Computed values

formula, space group, functional, volume per atom [Å³/atom], measured
monoclinic hafnium oxide, -, PET-OMat-S (machine-learned potential), 11.7, volume = 11.53 Å³/atom (diffraction)
tin monosulfide, Pnma, DFT (PBE), 26.0, volume = 24.31 Å³/atom (diffraction)